First-principles data

Within r2SCAN, LaMnSO₆ [C2/c, No. 15] is found to have a largest spin moment on one atom of 3.720 μB.
Within PBEsol, LaHg₃ [Pm-3m, No. 221] is found to have a volume of 25.5 Å³/atom.
A 2D form of ordered GaTe₀.₅Se₀.₂₅S₀.₂₅ was studied in PBEsol (remark: doubtful), where its electron affinity equals 3.92 eV.
ordered RuGe₀.₂₅Si₀.₇₅ [R3, No. 146] (+3.6% biaxial strain in the (11-20) plane) was studied in optB88-vdW, where its calculated band gap equals 0.00 eV.
Within PBE, inverse perovskite Ca₃PbO (at 2 GPa) is found to have a volume of 22.4 Å³/atom. Experimentally, Ca3PbO (Pm-3m) at ambient pressure has a volume of 22.77 Å³/atom (diffraction).
Within PBEsol, Cs₂AgBiIBr₅ [I4mm, No. 107] (at 2 GPa) is found to have a volume of 34.0 Å³/atom.
SrF₂ (strontium fluoride) [P4₂/mnm, No. 136] was studied in PBEsol (remark: doubtful: it includes the strain energy of another functional's geometry), where its formation energy equals -3.84 eV/atom. Experimentally, SrF2 (Fm-3m) has a formation enthalpy of -1216.3 kJ/mol (298 K).
Within PBE+D2, stishovite (SiO2) [P42/mnm] (+3% uniaxial strain along [100], other dimensions held) is found to have a calculated band gap of 5.04 eV. In experiments on unstrained SiO2 (P42/mnm), the optical gap is 8.75 eV (single crystal, 290 K, optical absorption threshold).
FeCoB₂ [I-4m2, No. 119] was studied in SevenNet-l3i5 (machine-learned potential), where its formation energy equals -0.40 eV/atom.
Within SevenNet-0 (machine-learned potential), Mg₃As₂ (magnesium arsenide) [Pn-3m, No. 224] is found to have a formation energy of -0.50 eV/atom. Experiment gives Mg3As2 (phase not stated) a formation enthalpy of -88.8 kcal/mol (298 K).
SnGeO2 [P4/nmm] (+3% biaxial strain in the (001) plane) was studied in rev-vdW-DF2, where its volume equals 16.7 Å³/atom.
Within PBE, a 2D form of Bi₃SbTe₆ (+1.2% biaxial strain in its plane) is found to have a calculated smallest direct gap of 1.129 eV.
Within PBE+U, Cd₂Mn₂Nb₂O₉ [P-3c1, No. 165] is found to have a formation energy of -2.34 eV/atom.
YScAl₂O₆ [P-3m1, No. 164] was studied in r2SCAN, where its volume equals 11.1 Å³/atom.
Within PBE, Au2SnBi [P-6m2] is found to have a density of states within about 0.2 eV of the Fermi level of 0.418 states/eV per atom.
Within PBE0@PBE, SnCSiO₆ [P2, No. 3] is found to have a calculated band gap of 5.11 eV.